Q: What does MACE-MPA-0 (machine-learned potential) give for Pd$_2$CaPGe (I4mm)?
A: The E$_f$ is -0.8 eV per atom.

Task: estimate the PET-OMat-S (machine-learned potential) result for Ga$_2$AgPd$_2$ (P$\bar{3}$m1).
Answer: E$_f$ -0.4 eV per atom

Task: estimate the PBEsol result for Cu$_2$GeS$_3$ (Cmc2$_1$).
Answer: E$_f$ -0.4 eV per atom
Experimentally, Cu2GeS3 (Cc) has a formation enthalpy of -214 kJ/mol (by electromotive force measurements).

Q: What does BEEF-vdW give for SrN$_3$Br (P2$_1$/m)?
A: The E$_f$ is -0.8 eV per atom.

Q: What does PET-OMat-S (machine-learned potential) give for TlCo$_3$Mn$_2$ (Cmmm)?
A: The E$_f$ is 0.2 eV per atom.

Q: What does PBEsol give for SnGeN2 (P63/mmc)?
A: The E$_f$ is 0.3 eV per atom.

Q: What does rVV10 give for HfWS$_4$ (P$\bar{6}$m2)?
A: The E$_f$ is -1.1 eV per atom.

Task: estimate the HSE06 result for CsNa2P (R-3m).
Answer: E$_f$ -0.3 eV per atom